Q: What does HSE06 give for LiSiBO₄ [I4̄]?
A: The calculated smallest direct gap is 9.00 eV, the crystal density is 2.77 g/cm3 and the formation energy with respect to competing phases is 66 meV per atom.

Task: estimate the r2SCAN+U+rVV10 result for CoCrO₄H₂ [Pmc2₁].
Answer: maximum magnetic moment on an individual atom 2.41 Bohr magnetons, saturation magnetisation μ_0M_s 0.00 T and energy change from FM to the most stable non-FM ordering -13 meV per magnetic atom

Task: estimate the r2SCAN result for the yttrium copper germanide Y₄Cu₃Ge₅ [P6̄m2].
Answer: crystal density 6.39 g/cm3, formation energy with respect to competing phases 23 meV per atom, E_coh per atom 4.70 eV per atom and density of states at the Fermi level 0.45 per eV per atom

Q: What does r2SCAN+rVV10 give for Eu₂SiO₄ [C2/m]?
A: The crystal density is 6.88 g/cm3 and the E_coh per atom is 6.28 eV per atom.
When Eu2SiO4 (monoclinic, P21/c) is measured, the density is 6.67 g/cm³ (single crystal, 293 K).

Q: What does r2SCAN give for NaCaAlF6 [P321]?
A: The crystal density is 2.92 g/cm3, the formation energy with respect to competing phases is -1 meV per atom and the E_coh per atom is 5.16 eV per atom.

Q: What does r2SCAN give for Pt₃Sn₇Bi₂ intermetallic [P3m1]?
A: The compression modulus is 77 GPa.

Task: estimate the r2SCAN result for MnBe intermetallic [Pm3̄m].
Answer: E_form -0.14 eV per atom

Q: What does r2SCAN give for BC2N [Pmm2]?
A: The ε_∞ (r2SCAN) is 5.58.

Task: estimate the r2SCAN result for the cesium rubidium mercury fluoride Cs₂RbHgF₅ [Pmc2₁].
Answer: calculated electronic band gap 2.43 eV

Task: estimate the HSE06 result for the lithium yttrium sulfide LiYS₂ [R3̄m].
Answer: calculated smallest direct gap 4.01 eV, crystal density 3.28 g/cm3 and formation energy with respect to competing phases -42 meV per atom

Q: What does r2SCAN+U give for CoTiCl5 [C2/m]?
A: The crystal density is 2.79 g/cm3 and the formation energy with respect to competing phases is 10 meV per atom.

Task: estimate the r2SCAN result for SrB2C2 [I4/mcm] (no spin).
Answer: calculated electronic band gap 0.18 eV

Q: What does r2SCAN give for the radium lutetium copper selenide RaLuCuSe₃ [Cmcm]?
A: The crystal density is 7.44 g/cm3, the formation energy with respect to competing phases is -55 meV per atom and the E_coh per atom is 4.64 eV per atom.

Task: estimate the r2SCAN result for pyrite CoS₂.
Answer: net magnetic moment μ 0.33 Bohr magnetons per atom
In the lab, it shows a saturation moment per atom of 0.28 μB (bulk, printed per Co atom).

Task: estimate the r2SCAN result for the sodium iron oxide Na₄FeO₃ [Cmc2₁].
Answer: formation energy with respect to competing phases 1 meV per atom

Task: estimate the r2SCAN result for ScMnCo₂ intermetallic [Fm3̄m].
Answer: crystal density 6.83 g/cm3, E_coh per atom 4.37 eV per atom and density of states at the Fermi level 0.59 per eV per atom

Q: What does r2SCAN+rVV10 give for the potassium sodium titanium oxide KNaTiO₃ [C2/c]?
A: The net magnetic moment μ is 0.00 Bohr magnetons per atom.

Q: What does r2SCAN give for CsOH [Cmc2₁]?
A: The E_form is -1.41 eV per atom.
Experimentally, CsOH (Cmcm) has a formation enthalpy of -416.2 kJ/mol (298.15 K).

Task: estimate the PBE result for anti-CdI2-type Ti2O [P-3m1].
Answer: compression modulus 182 GPa

Q: What does r2SCAN give for CeFe₃Al₂ intermetallic [Cmmm]?
A: The net magnetic moment μ is 1.05 Bohr magnetons per atom.

Task: estimate the PBE result for the bismuth thorium nitride BiTh₃N₃ [P6₃mc].
Answer: mean atomic volume 21.2 Å³/atom

Task: estimate the r2SCAN+rVV10 result for TiPO₃F₃ [P1̄].
Answer: compression modulus 35 GPa

Q: What does r2SCAN+U give for perovskite-type MgGeO₃ (no spin)?
A: The calculated electronic band gap is 3.88 eV.
In experiments on MgGeO3 (Pbca), the optical gap is 5.68 eV (polycrystal, 295 K, diffuse reflectance).

Q: What does r2SCAN+D4 give for NSe₂Br₃ [C2]?
A: The E_form is 0.18 eV per atom.

Task: estimate the r2SCAN result for CsBF₄ [Pnma].
Answer: E_form -3.25 eV per atom
As measured, it has a formation enthalpy of -1887.8 kJ/mol, or -3.261 eV/atom (298 K).

Task: estimate the r2SCAN+rVV10 result for the strontium mercury hafnium oxide SrHgHf₂O₆ [Imm2].
Answer: E_form -3.07 eV per atom

Q: What does r2SCAN give for the bismuth magnesium aluminum oxide BiMg₂AlO₆ [R3]?
A: The crystal density is 5.90 g/cm3, the formation energy with respect to competing phases is 25 meV per atom and the E_coh per atom is 4.98 eV per atom.

Q: What does PBE give for LaSn intermetallic [Fm3̄m]?
A: The E_form is -0.57 eV per atom.

Task: estimate the r2SCAN+rVV10 result for NbOBrF₂ [Cm].
Answer: mean atomic volume 19.3 Å³/atom

Q: What does r2SCAN give for NaCoGeO4 [P2/m]?
A: The crystal density is 4.72 g/cm3, the formation energy with respect to competing phases is 32 meV per atom and the E_coh per atom is 4.72 eV per atom.

Q: What does r2SCAN+rVV10 give for the sodium lithium aluminum fluoride NaLi₂AlF₆ [Pc]?
A: The E_form is -3.49 eV per atom.

Q: What does r2SCAN+rVV10 give for TaO₂Cl [Pnma]?
A: The E_form is -2.67 eV per atom.